First-principles data

[PET-OMat-S (machine-learned potential)] LiZnN (space group P4/nmm): volume = 10.5 Å³/atom; vs measured: LiZnN (F-43m): volume 9.67 Å³/atom (diffraction)
[DFT (PBEsol)] CoCuIr4O8 (space group F-43m, no. 216): volume = 11.3 Å³/atom